{"formula": "HfO3Pb", "sg": "P4mm", "xc": "r2SCAN", "ΔE relative to Pm-3m [meV atom⁻¹]": -30.44}
{"formula": "Co3Si2SnTi3", "sg": "P-62m", "case": "in the Ti3Co3GeSi2 lattice", "xc": "SCAN", "mean density of states in a window of roughly ±0.2 eV centred on EF [states/eV per atom]": 0.696}
{"formula": "BrIn", "sg": "Cmcm", "case": "+2% uniaxial strain parallel to [100]", "xc": "LDA", "cell volume per atom [Å³/atom]": 28.5, "observed": "unstrained BrIn (Cmcm): volume = 32.67 Å³/atom (diffraction)"}
{"formula": "Cd2SeTe", "sg": "R-3m", "xc": "LDA", "cell volume per atom [Å³/atom]": 24.0}